HSEsol run on orthorhombic perovskite NaOsO3 finished: μ_spin(Os) = 1.18 μ_B [experiment: ordered moment 1 μB (perovskite, for Os)]
r2SCAN run on LiCa3OsO6 [R-3c] finished: μ_spin(Os) = 1.31 μ_B [experiment: ordered moment 2.2 μB (for Os, neutron powder diffraction)]